Calculated properties

r2SCAN meta-GGA gives Cs2NaTiF6 [Fm-3m, cubic] a volume of 16.8 A^3/atom. In experiments on Cs2NaTiF6 (P-3m1), the volume is 17.47 Å³/atom (diffraction).

r2SCAN meta-GGA gives LuSb3F12 [Cm, monoclinic] a volume of 14.9 A^3/atom.

r2SCAN meta-GGA gives HfZrNi [Pnma, orthorhombic] a volume of 18.7 A^3/atom.

r2SCAN meta-GGA predicts that Ti3Nb6Se [Cmcm, orthorhombic] has a volume of 17.5 A^3/atom.

GGA-PBE gives KCrSe2 [R-3m] a volume of 23.9 A^3/atom.

GGA-PBE gives huanzalaite (MgWO4) (no spin) a volume of 11.3 A^3/atom. In the lab, MgWO4 (P2/c) shows a volume of 10.98 Å³/atom (diffraction).

r2SCAN+U+rVV10 gives Rb2AgFeCl6 [R3m, rhombohedral] a volume of 25.6 A^3/atom.

GGA-PBE predicts that Si(CN2)2 [P-4n2, tetragonal] has a volume of 20.3 A^3/atom.

GGA-PBE predicts that LaPdAuInBi [P4/nmm] has a volume of 25.0 A^3/atom.

r2SCAN+U+rVV10 predicts that Li3TiCl6 [C2/m, monoclinic] has a volume of 19.7 A^3/atom.

GGA-PBEsol predicts that Y4Zr3O12 [P-1, triclinic] has a volume of 13.0 A^3/atom.

r2SCAN meta-GGA gives MgCu4Sn [F-43m, cubic] a volume of 14.2 A^3/atom.

r2SCAN+U predicts that Ba4MnO5 [Cmcm] has a volume of 19.3 A^3/atom.

r2SCAN+D4 gives S2O2Cl5 [R3] (no spin) a volume of 24.4 A^3/atom.

HSE06 hybrid DFT gives La2O2Te [I4/mmm, tetragonal] a volume of 22.3 A^3/atom. In the lab, it shows a volume of 22.26 Å³/atom (diffraction).

r2SCAN meta-GGA predicts that Sr2MnRuO6 [P4/m, tetragonal] has a volume of 11.7 A^3/atom.

r2SCAN+U predicts that NiFe5O8 [P2/m, monoclinic] has a volume of 10.8 A^3/atom.

r2SCAN meta-GGA gives Sr2LuTaO6 [R-3, rhombohedral] a volume of 13.8 A^3/atom.

r2SCAN meta-GGA gives Ta6CN2 [P-3m1] a volume of 13.5 A^3/atom.

r2SCAN meta-GGA predicts that tetragonal TlSe [I4/mcm] has a volume of 29.4 A^3/atom. Experiment gives TlSe (I4/mcm) a volume of 28.02 Å³/atom (diffraction).

r2SCAN+U predicts that CuFeF4 [Pc, monoclinic] has a volume of 11.7 A^3/atom.

r2SCAN meta-GGA gives MnP [P2_13, cubic] (no spin) a volume of 11.1 A^3/atom. In experiments on MnP (Pnma), the volume is 12.34 Å³/atom (diffraction).

r2SCAN meta-GGA gives NbVMn [Imma, orthorhombic] a volume of 14.5 A^3/atom.

r2SCAN+rVV10 predicts that UOBr [P4/nmm] has a volume of 20.0 A^3/atom.